Simulation summary

## Si [P2/m]
r²SCAN results
volume: 21.4 Å³/atom
lab value: Si (Fd-3m): volume = 20.02 Å³/atom (diffraction)

## Ti16O31 [C2/m]
r²SCAN results
volume: 11.9 Å³/atom

## BaSnN2 [P4/nmm]
HSE06 results
volume: 17.7 Å³/atom

## Ge3Mo2O12 [C2/c]
r²SCAN+rVV10 results
volume: 10.4 Å³/atom

## Sc2SiS [Cmcm]
r²SCAN results
volume: 17.9 Å³/atom

## K2S [Amm2]
r²SCAN+rVV10 results
volume: 29.8 Å³/atom
lab value: K2S (Fm-3m): volume = 33.65 Å³/atom (diffraction)

## NaLa2Th2B [P-3m1]
r²SCAN results
volume: 31.8 Å³/atom

## Ti4WO11 [P21/m]
r²SCAN+rVV10 results
volume: 11.5 Å³/atom

## Ta2Al4C5 [R-3m]
r²SCAN results
volume: 11.2 Å³/atom

## Ti5S8 [C2/m]
r²SCAN results
volume: 18.1 Å³/atom

## zircon-type CeSiO4
r²SCAN results
volume: 12.7 Å³/atom
lab value: volume = 12.49 Å³/atom (diffraction)

## HgBeSe2 [I-42d]
r²SCAN results
volume: 22.4 Å³/atom

## Zn4OTe2S [I-4]
HSE06+D3 results
volume: 20.4 Å³/atom

## Al2Ge5O13 [P2/m]
r²SCAN+rVV10 results
volume: 9.4 Å³/atom

## Cs4Tl2PbHg8CdS16 [F222]
r²SCAN results
volume: 31.5 Å³/atom

## SrCa3Mn8O16 [P21/m]
r²SCAN+U results
volume: 11.2 Å³/atom

## Mg3Sc4O6N2 [I4/mmm]
r²SCAN results
volume: 10.9 Å³/atom

## Pd6B [R-3]
r²SCAN results
volume: 14.1 Å³/atom

## Mg2CoAl3O8 [R-3m]
r²SCAN+rVV10 results
volume: 9.4 Å³/atom

## Y2N [R-3m]
r²SCAN results
volume: 21.2 Å³/atom

## In [P-6m2]
r²SCAN+rVV10 results
volume: 26.2 Å³/atom
lab value: In (I4/mmm): volume = 25.49 Å³/atom (diffraction)

## HgCd3O4 [Cmmm]
r²SCAN results
volume: 13.5 Å³/atom

## Hf2RuPb [P4/nmm]
r²SCAN results
volume: 21.6 Å³/atom

## Fe4CoAs4 [I4/m]
r²SCAN results
volume: 14.9 Å³/atom